DFT results

Task: estimate the MS-B86bl result for KSbF6 (space group R-3).
Answer: average volume per atom 18.4 Å^3/atom

Task: estimate the r²SCAN result for intermetallic Sr2CoIrIn4 (space group Amm2).
Answer: average volume per atom 23.9 Å^3/atom

Q: What does BEEF-vdW give for MgTi2CSn (space group P4/mmm)?
A: The average volume per atom is 15.9 Å^3/atom.

Q: What does r²SCAN give for ordered Mg0.125Zn0.875S0.75Se0.25 (space group P3m1)?
A: The average volume per atom is 20.7 Å^3/atom.

Task: estimate the rVV10 result for ordered Sb2Se0.5Te2.5 (space group R-3m).
Answer: average volume per atom 33.1 Å^3/atom

In the lab, MoNi3 (Pmmn) shows a volume of 11.90 Å³/atom (diffraction).
Task: estimate the PET-OMAD-S (machine-learned potential) result for intermetallic MoNi3 (space group Pm-3n).
Answer: average volume per atom 11.7 Å^3/atom

Task: estimate the LAK result for intermetallic CaSc2Ru (space group P4/mmm).
Answer: average volume per atom 24.9 Å^3/atom

Task: estimate the PET-OMAD-S (machine-learned potential) result for BSi2P (space group I-42d) (P = 12 GPa).
Answer: average volume per atom 13.8 Å^3/atom

Task: estimate the HSE06+D3(BJ) result for ThOHI (space group R-3m).
Answer: average volume per atom 18.8 Å^3/atom

Q: What does r2SCAN+SOC give for Ta3NbVN5 (tantalum niobium vanadium nitride) (space group P3m1)?
A: The average volume per atom is 10.4 Å^3/atom.

Q: What does r2SCAN+rVV10+SOC give for intermetallic Y2ZnIn (space group P4/mmm)?
A: The average volume per atom is 24.2 Å^3/atom.

Q: What does r2SCAN+SOC give for ordered SnSe0.75Te0.25 (space group Cmmm)?
A: The average volume per atom is 28.4 Å^3/atom.

Q: What does r²SCAN give for LuPtP (lutetium platinum phosphide) (space group P-6m2)?
A: The average volume per atom is 18.2 Å^3/atom.

Q: What does mBEEF give for Ti6HfNb2In3 (space group Cmmm)?
A: The average volume per atom is 18.3 Å^3/atom.

Q: What does PET-MAD-S 1.6+D3(BJ) (machine-learned potential) give for ordered Mg0.4Cd0.4Hg0.2Se0.2Te0.8 (space group Cm) (-1% (010) biaxial strain)?
A: The average volume per atom is 32.3 Å^3/atom.

Task: estimate the HSE06 result for ordered PbS0.4Se0.6 (space group R-3m).
Answer: average volume per atom 28.2 Å^3/atom

Task: estimate the rVV10 result for Sc2SiGeSe6 (space group R3).
Answer: average volume per atom 25.2 Å^3/atom

Task: estimate the MS-PBEl result for CsNaAg2Te2 (space group P-3m1).
Answer: average volume per atom 32.6 Å^3/atom

As measured, SiO2 (P3221) has a volume of 12.54 Å³/atom (diffraction).
Task: estimate the r²SCAN result for alpha-quartz SiO2.
Answer: average volume per atom 12.7 Å^3/atom

Task: estimate the GGA-PBEsol result for intermetallic MgLaScCd (space group F-43m) (under uniaxial strain of +2% in the [100] direction).
Answer: average volume per atom 25.8 Å^3/atom

Task: estimate the GGA-PBEsol result for intermetallic In2ScTi5Ag4 (space group I4/mmm).
Answer: average volume per atom 17.6 Å^3/atom

Q: What does r2SCAN+rVV10 give for AlS (aluminum sulfide) (space group P6_3/mmc) (P = 1.5 GPa)?
A: The average volume per atom is 20.9 Å^3/atom.

Task: estimate the GGA-PBEsol result for intermetallic RuAl5 (space group Pmmm).
Answer: average volume per atom 14.9 Å^3/atom

Task: estimate the r²SCAN result for Cd2Sc3InO8 (cadmium scandium indium oxide) (space group R-3m) (-2.4% (0001) biaxial strain).
Answer: average volume per atom 12.9 Å^3/atom

Q: What does MS-B86bl give for Cd5MgS2Te4 (space group P3m1) (P = 6 GPa)?
A: The average volume per atom is 28.5 Å^3/atom.

Q: What does LDA give for intermetallic Al2Ir (space group P4/mmm)?
A: The average volume per atom is 16.5 Å^3/atom.

Experimentally, P (Cmce) has a volume of 19.03 Å³/atom (293 K, diffraction).
Task: estimate the optPBE-vdW result for P (space group P-3m1).
Answer: average volume per atom 22.6 Å^3/atom

Q: What does N12 give for kesterite SnZnAg2Te4?
A: The average volume per atom is 31.7 Å^3/atom.

Task: estimate the r2SCAN+rVV10 result for LaFeSi2 (lanthanum iron silicide) (space group C2/m).
Answer: average volume per atom 17.9 Å^3/atom

Task: estimate the vdW-DF3-opt2 result for CaMgTe2 (calcium magnesium telluride) (space group P4/mmm).
Answer: average volume per atom 29.2 Å^3/atom

Q: What does HSE06 give for Ni3In2Ge (nickel indium germanide) (space group P6/mmm) (-2.4% (11-20) biaxial strain)?
A: The average volume per atom is 15.7 Å^3/atom.

In experiments on GeS2 (I-42d), the volume is 22.88 Å³/atom (diffraction).
Task: estimate the mBEEF result for GeS2 (space group P4_12_12).
Answer: average volume per atom 25.1 Å^3/atom